Simulation summary

Q: What does N12 give for CdIn2S4 (cadmium indium sulfide) (P-42m)?
A: The cell volume per atom is 25.6 Å³/atom.
In experiments on CdIn2S4 (Fd-3m), the volume is 22.48 Å³/atom (diffraction).

Q: What does MACE-MPA-0 (machine-learned potential) give for HfZrPb (P4/nmm)?
A: The formation energy is -0.12 eV/atom.